compound & space group & system & functional & remark & formation energy from the elements [eV per atom] & lab value \\
\hline
HfSiCSn & Pmm2 & - & PET-OMAD-S (machine-learned potential) & - & 0.4 & - \\
CuMnO$_{4}$Pb$_{2}$ & P4/mmm & - & PBE & - & -1.1 & - \\
ordered WSe$_{1.25}$Te$_{0.75}$ & P3m1 & - & PBE+D3(BJ) & - & -0.4 & - \\
MoO$_{5}$W & I4mm & - & PBEsol & doubtful: it includes the strain energy of another functional's geometry & -1.9 & - \\
BeCd$_{3}$S$_{2}$Se$_{2}$ & Cmm2 & - & PBEsol & - & -0.6 & - \\
ScAlSb2 & R3m & - & rSCAN & doubtful: it includes the strain energy of another functional's geometry & -0.4 & - \\
VSiCSn & Pmm2 & - & LDA & not the ground state; doubtful: it includes the strain energy of another functional's geometry & 0.7 & - \\
α-CsO$_{4}$Re & I4$_{1}$/amd & - & PBE & - & -2.0 & CsO4Re (Pnma): formation enthalpy -1076 kJ/mol, or -1.859 eV/atom (298 K) \\
K2MnCrF7 & Imma & - & PBE+U & - & -3.1 & - \\
Co3RuSi8 & Cmmm & - & BLYP & doubtful: it includes the strain energy of another functional's geometry & -0.1 & - \\
ZnTe & P63mc & started as P63mc (form 1) & PBEsol & - & -0.4 & ZnTe (F-43m): formation enthalpy -119.2 kJ/mol (experimental value from handbooks) \\
CuO$_{2}$Sn & P4mm & - & PBE & doubtful: it includes the strain energy of another functional's geometry & -0.8 & - \\
C$_{4}$Ge$_{3}$Pb & P3m1 & - & PBEsol & doubtful: it includes the strain energy of another functional's geometry & 1.2 & - \\
Na$_{2}$O$_{4}$PbSn & P$\bar{6}$m2 & - & revTPSS & - & -1.4 & - \\
C3 Hf1 Nb1 W1 & P3m1 & - & r2SCAN & - & -0.6 & - \\
AlC$_{2}$Ga$_{2}$ & I4/mmm & - & MACE-MPA-0 (machine-learned potential) & doubtful: it relaxed to a cell whose proportions differ from the given one's by over 8% & 0.8 & - \\
ordered AgIn$_{0.5}$Ga$_{0.5}$Te$_{2}$ & Aem2 & - & PET-OMat-S (machine-learned potential) & - & -0.3 & - \\
ClNbSb & P3m1 & - & LDA & doubtful: it includes the strain energy of another functional's geometry & -0.7 & - \\
BiNbO$_{6}$Pb$_{2}$ & Amm2 & - & r²SCAN+rVV10 & - & -1.8 & - \\
ordered Na$_{0.5}$Li$_{0.5}$Si & C2/c & - & PET-OMat-S (machine-learned potential) & - & 0.3 & - \\
AsClCrCu & R3m & - & PBE & - & -0.1 & - \\
MgTi4O8 & R-3m & - & PBEsol & - & -3.0 & - \\
MnPS$_{3}$ & C2/m & - & rev-vdW-DF2 & not the ground state & -0.5 & - \\
ordered ZnS$_{0.5}$Se$_{0.5}$ & Ima2 & - & PBE & - & -0.8 & - \\
Zn3GaN & Pm-3m & - & r²SCAN+SOC & - & 0.4 & - \\
Os$_{4}$Sb$_{12}$Y & Im$\bar{3}$ & - & PBE & - & -0.1 & - \\
ordered GeS$_{0.25}$Se$_{0.75}$ & Pmmm & - & r2SCAN & - & -0.1 & - \\
F$_{8}$Na$_{3}$V & Cmcm & - & PBE+U & - & -2.9 & - \\
ferroelectric LiNbO$_{3}$ & R3c & R3c before relaxation & RPBE & doubtful: it includes the strain energy of another functional's geometry & -2.5 & formation enthalpy -1342 kJ/mol (rhombohedral, powder, 298 K, oxide melt solution calorimetry with thermochemical cycle) \\
AsCd$_{2}$RbTe & I$\bar{4}$m2 & - & PBE+D3(BJ) & doubtful: it includes the strain energy of another functional's geometry & -0.2 & - \\
ordered Sn$_{0.25}$Ge$_{0.125}$Si$_{0.625}$ & Pm & - & PET-OMat-S (machine-learned potential) & - & 0.1 & - \\
As$_{2}$Pt & Pnnm & - & r2SCAN & doubtful: it includes the strain energy of another functional's geometry & -0.6 & As2Pt (Pa-3): formation enthalpy -176 kJ/mol (give or take 0.051, at 298 K, from decomposition pressures by torsion effusion) \\